1. LiAl₃GeSb₂ [P3m1]: r2SCAN volume 24.4 Å³/atom
2. ZnW6O12 [R-3]: r2SCANh volume 11.9 Å³/atom
3. copper palladium oxide Cu₂PdO₄ [I4₁/a]: r2SCAN+U volume 13.2 Å³/atom
4. LuGa2Al [Cmcm]: r2SCAN volume 18.3 Å³/atom
5. Sc8N7 [Fm-3m]: r2SCAN volume 12.2 Å³/atom
6. Ag₂CuAsSe₄ [I4̄]: HSE06+D3 volume 23.3 Å³/atom
7. copper palladium oxide Cu₂PdO₂ [P2/m]: r2SCAN+U volume 16.9 Å³/atom
8. K2Na2ZnAs2 [R-3m]: r2SCAN+rVV10 volume 30.9 Å³/atom
9. Fe2Ga3N5 [Imm2]: r2SCAN volume 11.3 Å³/atom
10. iron silicide FeSi₃ [P2₁/m]: r2SCAN volume 13.6 Å³/atom
11. cadmium nickel oxide Cd₂Ni₃O₈ [C2/m]: r2SCAN+U volume 10.8 Å³/atom
12. Mg3CdSb8 [C222]: r2SCAN+rVV10 volume 30.8 Å³/atom
13. Bi₄CuGeIr₇Te₃Se₈ [R3]: r2SCAN volume 20.9 Å³/atom
14. (SF₃)(BF₄) (trifluorosulfonium tetrafluoroborate) [P2₁3]: r2SCAN+rVV10 volume 13.3 Å³/atom; vs measured: (SF3)(BF4) (Pnma): volume 13.77 Å³/atom (diffraction)
15. cesium chloride CsCl₃ [P6₃/mmc]: HSE06+D3 volume 29.6 Å³/atom
16. lanthanum gallium nitride LaGaN₂ [P2₁/c]: r2SCAN volume 15.2 Å³/atom
17. beryllium zinc tin arsenide BeZnSn₂As₄ [I4̄]: r2SCAN volume 23.7 Å³/atom
18. Fe-Ni compound Fe₃Ni [R3̄m]: r2SCAN volume 11.5 Å³/atom
19. hafnium tin oxide Hf₂SnO₆ [P4₂/mnm]: HSE06 volume 12.4 Å³/atom
20. Tl₂Ti₂GeMoO₁₀ [Pna2₁]: r2SCAN+U volume 15.8 Å³/atom
21. magnesium zinc aluminum germanide MgZn₂Al₂Ge₂ [P3̄m1]: PBEsol volume 18.8 Å³/atom
22. silver gold gallium telluride AgAuGa₂Te₄ [I4̄]: HSE06+D3 volume 28.9 Å³/atom
23. ordered GaSe₀.₅S₀.₅ [P2/m]: r2SCAN+rVV10 volume 23.4 Å³/atom
24. Pt-Be-Al compound PtBe₄Al [F4̄3m]: r2SCAN volume 9.9 Å³/atom